Simulation summary

- ZnMnTeO6 (P312): r2SCAN+U magnetic moment per atom 0.00 μB per atom
- Pb<sub>2</sub>Ti<sub>4</sub>C<sub>3</sub> (R-3m): r2SCAN (remark: the magnetic order is undecided) magnetic moment per atom 0.05 μB per atom
- Ni3Ge2 (Pnma), (001) surface, slab: large: RPBE RPBE ΔE<sub>ads</sub>(*H) -0.48 eV, RPBE ΔE<sub>ads</sub>(*Cl) -0.76 eV, hydrogen adsorption energy minus chlorine adsorption energy calculated with the RPBE functional 0.28 eV
- Mg<sub>2</sub>Ag<sub>3</sub>SbO<sub>6</sub> (C2/m): r2SCANh calculated minimum direct band gap 2.23 eV, calculated band gap in the presence of spin-orbit coupling 2.22 eV, mass density 6.37 g/cm3, energy above the convex hull of competing phases -60 meV atom⁻¹
- Ti<sub>6</sub>Ba<sub>2</sub>O<sub>13</sub> (C2/m): r2SCAN+U+rVV10 Wulff shape flatness 1.16, Wulff area fraction of the main facet family 21 %, average surface energy of the equilibrium crystal shape 1.16 J/m2, nanoparticle formation energy (size 5 nm) -3.234 eV/atom
- Pd<sub>5</sub>Ge<sub>3</sub> (20-1) (C2/c): r2SCAN workfunction 4.59 eV
- Na7Fe9O18 (P-1): r2SCAN+U+rVV10 calculated E<sub>g</sub> 1.02 eV
- NbSiP (C2/m): r2SCAN formation energy from the elements -0.43 eV/atom
- Ni2Mo3O12 (C2/c): r2SCAN+U shear modulus of elasticity 25 GPa, elastic modulus (E) 62 GPa
- NiZrH<sub>3</sub> (Cmcm): r2SCAN V/N 7.9 Å³/atom
- Rb4YSc3S8 (R-3m): the study of doping limits (r2SCAN, against HSE06's band edges) E<sub>F</sub> − E<sub>V</sub> at the p-type doping limit -0.04 eV, depth of the n-type pinning level below the bottom of the conduction band -0.45 eV
- Be<sub>3</sub>CaO<sub>4</sub> (P-62c): HSE06 calculated minimum direct band gap 5.47 eV
- LaBaAsO (P2<sub>1</sub>/c): HSE06+D3 V/N 25.4 Å³/atom
- Ru<sub>8</sub>Ag<sub>8</sub>O<sub>27</sub> (R3m): r2SCAN V/N 12.0 Å³/atom
- RaGe<sub>3</sub> (R-3m): r2SCAN+rVV10 bulk modulus 51 GPa
- kesterite Cu2ZnGeS4 (I-4): DD-r2SCANH with spin-orbit coupling calculated E<sub>g</sub> 1.86 eV [experiment: band gap 2.25 eV (single crystal, spectroscopic ellipsometry at room temperature)]
- PtNiGe<sub>2</sub> (101) (Pmn2<sub>1</sub>), no spin: r2SCAN γ<sub>surf</sub> 1.13 J/m2
- Zr<sub>4</sub>CsSi<sub>4</sub>Te<sub>4</sub> (Cmmm): r2SCAN formation energy from the elements -0.98 eV/atom
- AlHg<sub>8</sub>SbSi<sub>2</sub>Te<sub>16</sub> (001) (P-4): r2SCAN+rVV10 γ<sub>surf</sub> 0.32 J/m2
- PbZrRu<sub>2</sub> (Fm-3m): r2SCAN calculated E<sub>g</sub> 0.00 eV
- GdBi11O12(CO3)(SO3)5 (P1): r2SCAN (remark: the magnetic order is undecided) largest site-resolved magnetic moment 6.89 Bohr magnetons, magnetization 0.12 T, lowest energy among non-FM spin configurations, referenced to FM 0.0 meV per magnetic atom
- LiNbO3-type magnesium metagermanate: r2SCAN shear modulus of elasticity 119 GPa, elastic modulus (E) 300 GPa
- Mn<sub>5</sub>V<sub>3</sub>Si<sub>16</sub> (C2/m): r2SCAN (remark: the magnetic order is undecided) magnetic moment per atom 0.08 μB per atom
- MnAuSe2 (P63/mmc), (21-30) surface: r2SCAN workfunction 5.21 eV
- Al<sub>7</sub>PtPdTi (I4mm): r2SCAN mass density 5.42 g/cm3, energy above the convex hull of competing phases 11 meV atom⁻¹, atomisation energy per atom 4.62 eV/atom, density of states at the Fermi energy 0.32 per eV per atom
- SnPtTb (P-62m): PBEsol (remark: 4f moments left out) magnetic moment per atom 0.00 μB per atom
- Ru<sub>15</sub>WSi<sub>16</sub> (Fm-3m): r2SCAN formation energy from the elements -0.59 eV/atom
- Sr<sub>5</sub>GeTe<sub>3</sub> (Cmcm): r2SCAN+rVV10 shear modulus of elasticity 17 GPa, elastic modulus (E) 43 GPa
- Al<sub>2</sub>Co (Fm-3m): r2SCAN RMS Fermi velocity v<sub>F</sub>,rms 6.16 10⁵ m/s, plasma frequency ω<sub>p</sub> along a 6.55 eV, unscreened plasma frequency along b 6.55 eV, intraband plasma frequency for c-axis polarisation 6.55 eV
- Mn<sub>5</sub>Si<sub>3</sub> (10-12) (P6<sub>3</sub>/mcm): r2SCAN workfunction 4.37 eV
- WSc<sub>2</sub>O<sub>6</sub> (P321): DD-RSH-CAM with spin-orbit coupling calculated E<sub>g</sub> 5.46 eV
- Ge<sub>2</sub>Nb<sub>9</sub>S<sub>6</sub> (P-62m): PBEsol bulk modulus 123 GPa